At the DFT-PBEsol level, K2MnF4 (space group I4/mmm) shows a largest spin moment on one atom of 4.442 μB. In the lab, it shows an ordered moment of 4.54 μB (K2NiF4 type, single crystal, for Mn, 4.2 K, neutron scattering).
At the PBE+U level, Gd4Ni13B4 (gadolinium nickel boride) (space group Cmmm) shows a largest spin moment on one atom of 6.910 μB.
At the DFT-HSE06 level, Na6MnO4 (sodium manganese oxide) (space group P6_3mc) shows a largest spin moment on one atom of 3.858 μB.
At the DFT (LDA) level, rhombohedral chromium tribromide (-1.5% equibiaxial strain in (0001)) shows a largest spin moment on one atom of 2.737 μB. Experimentally, unstrained CrBr3 (rhombohedral layered, R-3) has an ordered moment of 2.74 μB (for Cr, 6 K, neutron powder diffraction).
At the DFT-r2SCAN level, NaTiSSe (space group Pmm2) (+2% biaxial strain in the (001) plane) shows a largest spin moment on one atom of 0.926 μB.
According to PBE+U, ScSbCo2O6 (space group R3) has a largest spin moment on one atom of 2.700 μB.
At the DFT-PBE level, NaRuO2 (space group R-3m) (-3% uniaxial strain along [0001]) shows a largest spin moment on one atom of 0.819 μB, an energy relative to the unstrained cell of 3.743 meV/atom and a uniaxial stress, positive in tension of -3.094 GPa.
According to DFT-r2SCAN, La2FeAlO6 (space group P4/mmm) (at 20 GPa) (remark: doubtful) has a largest spin moment on one atom of 2.095 μB.
According to DFT-PBE, an atomically thin sheet of InCr2FeO4Cl4 (remark: not the ground state) has a largest spin moment on one atom of 3.667 μB.
At the DFT-PBE level, Ca2Mn2SiGe3 (space group Immm) shows a largest spin moment on one atom of 2.910 μB.
According to DFT-PBEsol, Co3O4 (space group Fd-3m) has a largest spin moment on one atom of 2.177 μB. Measurements on Co3O4 (Fd-3m) find an ordered moment of 3.26 μB (spinel, for Co, 4.2 K, Co2+ on tetrahedral A sites).
According to DFT-PBEsol, NaCr2O4 (sodium chromium oxide) (space group I4_1/amd) (at the lattice parameters of NaMo2O4) has a largest spin moment on one atom of 2.321 μB.
According to DFT-r2SCAN, RbK2MnF5 (rubidium potassium manganese fluoride) (space group P4/mbm) has a largest spin moment on one atom of 4.520 μB.
At the DFT-PBEsol level, Ti3VO8 (space group Cm) (-2% biaxial strain in the (001) plane) shows a largest spin moment on one atom of 0.596 μB, an energy relative to the unstrained cell of 10.20 meV/atom and a mean in-plane stress, positive in tension of -6.824 GPa.
At the DFT-PBEsol level, EuBaTi2O6 (europium barium titanium oxide) (space group P4/mmm) shows a largest spin moment on one atom of 6.438 μB.
At the AM05 level, Sr2ScRuO6 (space group R-3) shows a largest spin moment on one atom of 1.717 μB. Experiment gives Sr2ScRuO6 (P21/c) an ordered moment of 1.97 μB (for Ru, 3 K, neutron powder diffraction).
At the DFT-r2SCAN level, TlNiGaF6 (thallium nickel gallium fluoride) (space group P-31c) shows a largest spin moment on one atom of 1.790 μB.
At the PBE+U level, EuCo9Si4 (europium cobalt silicide) (space group I4/mcm) shows a largest spin moment on one atom of 6.670 μB.
According to WC+U, MnTe (space group R-3m) has a largest spin moment on one atom of 4.430 μB. Experimentally, MnTe (NiAs type, P63/mmc) has an ordered moment of 5 μB (for Mn).
According to DFT-PBEsol, beta-Fe2PO5 (space group I41/amd) has a largest spin moment on one atom of 3.699 μB. When Fe2PO5 (Pnma) is measured, the ordered moment is 4.22 μB (for Fe, the larger of two iron sites, at 12.1 K).
At the mBJ level, Mn3TeO6 (space group R-3) (remark: not the ground state) shows a largest spin moment on one atom of 4.557 μB.
According to DFT-PBE, Mn6Ni16P7 (manganese nickel phosphide) (space group Fm-3m) has a largest spin moment on one atom of 3.540 μB.
According to DFT-r2SCAN, Zn2Cr3CoO8 (zinc chromium cobalt oxide) (space group C2/m) has a largest spin moment on one atom of 2.870 μB.
According to optB88-vdW, Li2MnFeO4 (space group P2) (+0.75% uniaxial strain along [010]) has a largest spin moment on one atom of 3.513 μB.